SevenNet-l3i5 (machine-learned potential) gives MgZnSi2O6 in R3 (remark: without LO-TO splitting) a highest Γ-point phonon frequency of 749 1/cm.
LDA gives TiSi2O6 in C222 (C222 order with 33% unlike pairs) a theoretical E$_{gap}$ of 3.7 eV.
PET-OMat-S (machine-learned potential) gives AlGaInP$_{3}$ in P3m1 (+1% isotropic strain within the (0001) plane) a strain-induced change in total energy of 2.142 meV per atom and an average in-plane stress (tensile positive) of 1.490 GPa.
PBEsol predicts that W$_{3}$Ta$_{2}$ in Fmmm (+2.4% isotropic strain within the (010) plane) has a DOS within ~0.2 eV of E$_{F}$ of 0.572 states/eV per atom, a strain-induced change in total energy of 20.48 meV per atom and an average in-plane stress (tensile positive) of 8.362 GPa.
PBE gives GaInSc$_{2}$O$_{6}$ in R3 (-1.5% strain applied along the [11$\bar{2}$0] axis) a V/N of 12 Å^3/atom.
PBE+U predicts that CoFe$_{2}$Li$_{3}$O$_{6}$ in C2/m has a lattice parameter a of 5.065 Å, a unit cell dimension b of 8.788 Å, a lattice constant c of 5.121 Å and a lattice parameter β (conventional cell) of 108.9 °.
PBEsol predicts that NbTaSc$_{2}$O$_{8}$ in P2 has an E$_{form}$ of -3.2 eV/atom.
PBE gives SnZrPb$_{2}$O$_{6}$ in R3m (-1.5% strain applied along the [0001] axis) a V/N of 15 Å^3/atom.
rVV10 gives h-boron nitride in P6$_{3}$/mmc (+2.4% isotropic strain within the (0001) plane) a strain-induced change in total energy of 32.17 meV per atom and an average in-plane stress (tensile positive) of 22.29 GPa.
optB88-vdW gives ZnHgSSe in R3m (at 2 GPa) a V/N of 24 Å^3/atom.
PET-OMat-S (machine-learned potential) gives Rb2PbCuBr6 in Fm-3m a lowest zone-centre optic mode frequency (negative when imaginary) of -25.58 1/cm.
r2SCAN predicts that Al$_{2}$ScLuO$_{6}$ in I$\bar{4}$2m (remark: without LO-TO splitting) has a highest Γ-point phonon frequency of 846 1/cm.
PBEsol predicts that hafnium(IV) oxide in C2/m has a Hf-site bond distance averaged over the first neighbor shell of 2.065 Å.
r2SCAN gives yttrium orthoniobate in P2$_{1}$ (biaxially strained by -3% in the (001) plane, cell otherwise fixed) a CBM effective mass of 1.32 m0.
SevenNet-l3i5 (machine-learned potential) predicts that α-NiS in P63/mmc (+2% uniaxial strain along [1-100]) has a V/N of 13 Å^3/atom. As measured, unstrained NiS (P63/mmc) has a volume of 13.71 Å³/atom (300 K, diffraction).
PBE+D3(BJ) predicts that trigonal Te in P3121 (at 1.5 GPa) has a lowest zone-centre optic mode frequency (negative when imaginary) of 82.54 1/cm.
r2SCAN predicts that WHfSe$_{4}$ in Pc has a theoretical E$_{gap}$ of 0.0 eV.
Stillinger-Weber (force field) predicts that HgZn$_{3}$S$_{2}$Se$_{2}$ in Pmm2 (remark: without LO-TO splitting) has a highest Γ-point phonon frequency of 435 1/cm.
PBE predicts that WMoCo6 in P-6m2 (-2% uniaxial strain along [0001]) has an avg. transverse strain ε$_{T}$ of 0.502 %.
PBE predicts that Mg$_{8}$S$_{7}$Se in P3m1 (-0.5% strain applied along the [0001] axis) has a theoretical smallest direct gap of 2.658 eV.
PBE predicts that Hf$_{2}$LaKO$_{6}$ in P4/mmm (remark: doubtful) has a CBM effective mass of 1.16 m0.
r2SCAN predicts that Hf3Zr3Al6C10 in P3m1 (at 2.5 GPa) has a DOS within ~0.4 eV of E$_{F}$ of 0.081 states/eV per atom.
PBE predicts that cubic lead(II) titanate has a lattice parameter a of 3.964 Å, a density of 8.082 g/cc and a mean NN distance of 2.146 Å. Experiment gives it a = 3.96 Å (cubic perovskite). Experiment gives PbTiO3 (perovskite, P4mm) a density of 8.014 g/cm³ (from unit-cell volume).
PBE predicts that PtNi3SiGe3 in Pm has an E$_{form}$ of -0.4 eV/atom.